| Crystal | Space group | Case | Functional | Volume [Å³/atom] | measured |
|---|---|---|---|---|---|
| TaW5Mo | Fmm2 | - | MACE-MPA-0 (machine-learned potential) | 16.3 | - |
| Pb2CdSnSe4 | R-3m | - | r2SCAN+SOC | 27.1 | - |
| C5BCl2MnO5 | Fdd2 | at 2 GPa | HSE06+D3 | 15.2 | C5BCl2MnO5 (Fdd2) at ambient pressure: volume = 17.30 Å³/atom (173 K, diffraction) |
| monoclinic Sn3SiS4Se4 | No. 10 | -0.75% biaxial strain parallel to (100) | r2SCAN+D3(BJ) | 23.5 | - |
| B6As5Sb | Pm | -2% biaxial strain in the (100) plane | GGA-PBEsol | 13.9 | - |
| rhombohedral In2Ga5PSb6 | No. 160 | under uniaxial strain of +1.2% in the [0001] direction | GGA-PBEsol | 29.2 | - |
| tetragonal Ir2Pt2Ni3Al7 | No. 123 | - | HISS | 12.8 | - |
| tetragonal Zr4Ti3Al5V4 | No. 107 | - | GGA-PBEsol | 16.7 | - |